Calculations on ordered GaSe0.5S0.5 (space group P-6m2, hexagonal) (at 1 GPa) with PBE+D3(BJ) yield a calculated electronic band gap of 1.11 eV.
Calculations on cubic rubidium magnesium fluoride with DFT-PBE yield a calculated electronic band gap of 6.94 eV.
With DFT-HSE06, we obtain for PbLaFe2O6 (space group R32, rhombohedral) a calculated electronic band gap of 0.00 eV.
With DFT-PBEsol, we obtain for 15R-zinc sulphide (space group R3m, rhombohedral) (at 12 GPa) a calculated electronic band gap of 2.63 eV. Measurements on ZnS (phase not stated) at ambient pressure find a band gap of 3.68 eV (300 K, direct).
With HSE06@PBE, we obtain for defect chalcopyrite cadmium gallium telluride (uniaxial [001] strain of -0.75%) a calculated electronic band gap of 1.68 eV.
Calculations on Cu2CdTiTe4 (space group I-42m, tetragonal) (uniaxial [110] strain of -0.5%) with DFT-PBE yield a calculated electronic band gap of 0.29 eV.
Calculations on t-zirconium dioxide with PBE0@PBE yield a calculated electronic band gap of 6.81 eV. In experiments on ZrO2 (P42/nmc), the band gap is 5.8 eV (tetragonal).
Calculations on Fe8Co7Ni (space group P4/mmm, tetragonal) with LDA (VWN) yield a calculated electronic band gap of 0.00 eV.
With DFT-PBE, we obtain for ordered Ga1.5Al0.5O3 (space group R3, rhombohedral) (biaxial ε_∥ = +4.5%, (0001) plane) a calculated electronic band gap of 2.11 eV. As measured, Ga1.5Al0.5O3 (alloy, monoclinic beta, C2/m) has a band gap of 5.15 eV (film, XPS energy loss onset).
Calculations on LiSbHf2O6 (space group I-42m) (at 8 GPa) with HSE06@PBE yield a calculated electronic band gap of 2.71 eV.
Calculations on MnFePtCo (space group P4mm, tetragonal) (uniaxial [001] strain of -4.5%) with DFT-PBEsol yield a calculated electronic band gap of 0.00 eV.
With DFT-r2SCAN, we obtain for CdInGaSe4 (space group I-4, tetragonal) (biaxially strained by -4.5% in the (110) plane, cell otherwise fixed) a calculated electronic band gap of 1.55 eV.
Calculations on Li2CdZnP2 (space group R3m, rhombohedral) (biaxially strained by +2% in the (0001) plane, cell otherwise fixed) with DFT-PBEsol yield a calculated electronic band gap of 0.84 eV.
Calculations on Pb3Zn2S3Se2 (space group R3m, rhombohedral) with DFT (LDA) yield a calculated electronic band gap of 0.74 eV.
With TPSS, we obtain for ordered Ta0.25Nb0.75P (space group P3m1, trigonal) a calculated electronic band gap of 0.00 eV.
Calculations on Y8O8STe3 (space group P4/mmm, tetragonal) with rSCAN yield a calculated electronic band gap of 1.41 eV.